DFT results

According to r2SCAN meta-GGA, Ga replacing Al (6-fold site) in Ti6Al7 [R-3m] (substitution level 1/28) has a lattice constant a of 5.133 Å, a c-axis lattice parameter of 27.37 Å, a doped-site bond distance d_avg, averaged over the 6 nearest neighbours of 2.606 Å and a per-atom volume change ΔV/V_0 of -0.132 %. According to DFT (PBEsol), a neutral vacancy on the P sublattice (site 1 of 3) in Sr2CuNi3P4 [P-4m2] (supercell size: 30 atoms, reference: pure elements) has an E_form of 1.5 eV. At the HSE12 level, the (110) face of Cs2In2As2O [C2/m] (12.1 Å slab) (remark: doubtful: it includes the strain energy of another functional's geometry) shows a surface energy per unit area of 0.4 J m-2. At the rVV10 level, Cl replacing F (next to 1 As) in CuAsF5 [C2/c] (substitution level 1/20) (remark: not the ground state) shows a total magnetic moment per cell of 4 Bohr magnetons and a maximum local spin moment of 0.728 Bohr magnetons. According to r2SCAN meta-GGA, a neutral vacancy on the O sublattice (site 1 of 6) in ScZn3GaO6 [R3m] (33-atom simulation cell) has a calculated widest DOS gap near the Fermi level E_F of 2.353 eV and a calculated electronic gap between occupied and empty levels of 2.353 eV. At the SevenNet-l3i5 (machine-learned potential) level, Mn replacing Hf in Hf2AlGe4 [P-4m2] (substitution level 1/8) shows a substitution energy E_sub of 2.0 eV. According to r²SCAN+rVV10, a neutral Sc-on-Ta antisite in ScHf2TaC4 [P2/m] (32-atom simulation cell) has an electronic density of states near the Fermi level (within about 0.4 eV) of 0.208 states/eV per atom. According to DD-r²SCANH, a neutral vacancy on the O sublattice in TiRuO3 [R-3] (40-atom simulation cell) has a calculated widest DOS gap near the Fermi level E_F of 1.109 eV and a calculated electronic gap between occupied and empty levels of 1.109 eV. At the DFT (PBEsol) level, the (100) face of K2CuVS4 [Fddd] (4.0 Å slab) shows an ionization energy of 3.8 eV. At the vdW-DF-cx level, a neutral vacancy on the Sn sublattice (site 2 of 6) in ordered Sn0.375Ge0.4375Si0.1875 [Pm] (supercell size: 32 atoms, reference: pure elements) (remark: doubtful: it includes the strain energy of another functional's geometry) shows an E_form of 1.1 eV. At the DFT-LDA level, the (110) face of SnPtO4 [I41md] (9.3 Å slab) shows an ionization energy of 6.9 eV. As measured, RhIn (Pm-3m) has a = 3.2 Å (CsCl type (B2)). At the DFT (PBEsol) level, B2 RhIn shows a lattice constant a of 3.189 Å. At the optPBE-vdW level, Br replacing P in MoP [P3m1] (substitution level 1/18) shows an electronic density of states near the Fermi level (within about 0.4 eV) of 0.422 states/eV per atom. According to r2SCAN meta-GGA, the (001) face of Ag3Al [C2/c] (7.0 Å slab) has a surface energy per unit area of 0.9 J m-2. In the lab, undoped BaZr0.5Sn0.5O3 (alloy, Pm-3m) shows a band gap of 4.2 eV (UV-vis diffuse reflectance at room temperature). According to evGW@r²SCAN, a neutral Zr-on-Sn antisite in Ba2ZrSnO6 [Fm-3m] (40-atom simulation cell) has a calculated widest DOS gap near the Fermi level E_F of 6.017 eV and a calculated electronic gap between occupied and empty levels of 6.017 eV. According to PET-MAD-S 1.6 (machine-learned potential), Ca4Mg3 [R-3] has a compression modulus of 23 GPa.